Computed values

| Compound | Space group | Case | Method | Remark | Result | observed |
|---|---|---|---|---|---|---|
| calcium nickel oxide (CaNi4O8) | R-3m | As atom occupying a Ni lattice site (site 1 of 2), on 1 of 8 sublattice sites | DFT-r2SCAN | - | lattice constant a 5.680 Å; lattice constant c 16.37 Å; mean distance from the doped site to its 6 nearest neighbours 1.851 Å; change in volume per atom -1.113 % | - |
| ZrMn6GaSn5 intermetallic | P-6m2 | - | DFT-r2SCAN | - | lattice constant a 5.551 Å; lattice constant c 8.972 Å | - |
| AsGa4NP2 | Cm | Te atom occupying a P lattice site (site 2 of 4), on 1 of 12 sublattice sites | DFT-r2SCAN | - | lattice constant a 6.533 Å; lattice constant b 3.770 Å; lattice constant c 24.72 Å; mean distance from the doped site to its 4 nearest neighbours 2.632 Å; change in volume per atom 2.289 % | - |
| BaPd4Bi2 intermetallic | P42/mnm | - | DFT-r2SCAN | - | lattice constant a 8.654 Å; lattice constant c 4.190 Å | - |
| CaCuSn intermetallic | P-62m | - | DFT-r2SCAN | - | lattice constant a 7.413 Å; lattice constant c 4.099 Å; density 5.677 g/cm³; mean distance to the nearest neighbour 2.865 Å; shortest distance between two atoms 2.794 Å | - |
| GeS2 | P42/nmc | - | rVV10 | - | lattice constant a 3.542 Å; lattice constant c 10.87 Å | a = 3.469, c = 10.975 Å (powder, Rietveld refinement) |
| Hg3I3P | Pm | - | DFT-r2SCAN | - | lattice constant a 7.482 Å; lattice constant b 4.536 Å; lattice constant c 7.538 Å | - |
| Au5Sn | R32 | Pb substituting for Sn, 1 in 4 | DFT-r2SCAN | doubtful: the k-mesh, or the interpolation on it, may be too coarse | lattice constant a 5.183 Å; lattice constant c 14.42 Å | - |
| AlIn3P2Sb2 | Amm2 | - | DFT-HSE06 | - | lattice constant a 4.337 Å; lattice constant b 8.608 Å; lattice constant c 12.27 Å | - |
| CGe3Si6 | R3m | - | DFT-PBEsol | - | lattice constant a 3.749 Å; lattice constant c 46.25 Å; density 3.526 g/cm³; mean distance to the nearest neighbour 2.238 Å; shortest distance between two atoms 1.907 Å | - |
| hafnium tin telluride (HfSnTe4) | P3m1 | Pb atom occupying a Sn lattice site, on 1 of 4 sublattice sites | r2SCAN+D3(BJ) | - | lattice constant a 4.048 Å; lattice constant c 13.73 Å; mean distance from the doped site to its 6 nearest neighbours 3.035 Å; change in volume per atom 0.894 % | - |
| ScPdIn5 intermetallic | P4/mmm | Zr atom occupying a Sc lattice site, on 1 of 4 sublattice sites | DFT-r2SCAN | - | lattice constant a 4.640 Å; lattice constant c 7.238 Å; mean distance from the doped site to its 14 nearest neighbours 3.243 Å; change in volume per atom -0.219 % | - |
| B2 CoAl | Pm-3m | Mo substituting for Co, 1 in 16 | DFT-r2SCAN | - | lattice constant a 2.847 Å; mean distance from the doped site to its 8 nearest neighbours 2.517 Å; change in volume per atom 2.585 % | - |
| indium aluminum antimonide (In6AlSb7) | I-4m2 | Ge atom occupying an In lattice site (site 1 of 3), on 1 of 12 sublattice sites | DFT-r2SCAN | - | lattice constant a 4.592 Å; lattice constant c 45.41 Å; mean distance from the doped site to its 4 nearest neighbours 2.743 Å; change in volume per atom -0.366 % | - |
| Ta5NbMo6 intermetallic | Immm | - | DFT-r2SCAN | - | lattice constant a 4.555 Å; lattice constant b 6.435 Å; lattice constant c 13.62 Å; density 13.09 g/cm³; mean distance to the nearest neighbour 2.779 Å; shortest distance between two atoms 2.777 Å | - |
| scandium vanadium boride (ScV2B6) | P6/mmm | - | DFT-r2SCAN | - | lattice constant a 5.239 Å; lattice constant c 3.181 Å; density 4.649 g/cm³; mean distance to the nearest neighbour 1.920 Å; shortest distance between two atoms 1.699 Å | - |
| Fe11Si5 | Pm-3m | Pb substituting for Fe (next to 8 Fe), 1 in 22 | DFT-r2SCAN | - | lattice constant a 5.587 Å; mean distance from the doped site to its 8 nearest neighbours 2.502 Å; change in volume per atom 2.790 % | - |
| CrPd9Ag2 | P4/mmm | Cu substituting for Pd (site 1 of 4), 1 in 18 | DFT-PBEsol | not the ground state | lattice constant a 3.886 Å; lattice constant c 11.60 Å; mean distance from the doped site to its 12 nearest neighbours 2.667 Å; change in volume per atom -0.799 % | - |
| TiMoAl4 intermetallic | I-4m2 | - | DFT-r2SCAN | - | lattice constant a 3.899 Å; lattice constant c 24.12 Å | - |
| barium osmium cobalt oxide (BaOsCoO6) | P312 | - | DFT-r2SCAN | - | lattice constant a 5.085 Å; lattice constant c 5.646 Å; density 6.339 g/cm³; mean distance to the nearest neighbour 1.966 Å; shortest distance between two atoms 1.875 Å | - |
| In2PbBr6 | R3 | Hg substituting for In (site 1 of 2), 1 in 8 | DFT-r2SCAN | - | lattice constant a 7.494 Å; lattice constant c 18.99 Å; mean distance from the doped site to its 6 nearest neighbours 2.833 Å; change in volume per atom 0.226 % | - |
| GeCu2O4 | Fddd | Pd substituting for Cu, 1 in 8 | DFT-r2SCAN | - | lattice constant a 7.861 Å; lattice constant b 7.871 Å; lattice constant c 10.23 Å; mean distance from the doped site to its 4 nearest neighbours 2.009 Å; change in volume per atom 4.361 % | - |
| delafossite CuO2Y | R-3m | Lu atom occupying an Y lattice site, on 1 of 7 sublattice sites | DFT-r2SCAN | - | lattice constant a 3.517 Å; lattice constant c 17.07 Å; mean distance from the doped site to its 6 nearest neighbours 2.245 Å; change in volume per atom -0.682 % | - |
| A15 Nb3Si | Pm-3n | Cu atom occupying a Nb lattice site, on 1 of 24 sublattice sites | DFT-r2SCAN | - | lattice constant a 5.084 Å; mean distance from the doped site to its 14 nearest neighbours 2.964 Å; change in volume per atom -0.831 % | - |